In experiments on CuSrO2 (Cmcm), the optical gap is 1.42 eV (roughly, for light polarised along the Cu–O chains, at 300 K, by optical absorption and photoreflectance, on a single crystal). At the hybrid DFT (HSE06) level, CuSrO2 in Cmcm (-3% biaxial strain in the (010) plane, other dimensions held) (remark: doubtful: a missing or small moment may come from starting with too little spin, or none) shows a calculated VBM–CBM gap of 0.00 eV.
In the lab, unstrained GeO2 (rutile, P42/mnm) shows a band gap of 4.68 eV. According to DFT (PBEsol), GeO2 in Pna21 (+1% uniaxial strain along [100]) has a calculated direct band gap of 3.710 eV.
At the SevenNet-l3i5 (machine-learned potential) level, InTlSe2O6F2 in Pm (remark: doubtful: the cell and its end members may not have kept one structure) shows an InSeO3F–TlSeO3F mixing energy (P21/m endmembers as reference) of 8.017 meV atom⁻¹.
According to WC, InGa2AsBi2 in I-4m2 has an average DOS within approximately ±0.2 eV of the Fermi level of 0.124 states/eV per atom.
At the DFT (PBEsol) level, LiSbF6 in Fm-3m shows a Hill-averaged shear modulus G_H of 15.10 GPa, a Hill Young's modulus E_H of 38.79 GPa, an elastic constant C11 of 53.89 GPa, an elastic constant C12 of 17.97 GPa and an elastic constant C44 of 13.45 GPa.
As measured, Cu2ZnSnS4 (ordered kesterite, I-4) has a bulk modulus of 74 GPa (300 K, high-pressure powder XRD). At the DFT (PBEsol) level, Cu2ZnSnS4 in I-42m shows a bulk modulus of 79 GPa.
At the DFT (PBEsol) level, Hg2SeTe in Pmc21 shows a formation energy of -0.16 eV atom⁻¹.
As measured, ZnO (P63mc) has a volume of 11.80 Å³/atom (diffraction). According to r²SCAN50, rock-salt ZnO in Fm-3m has a V/N of 9.4 Å³/atom.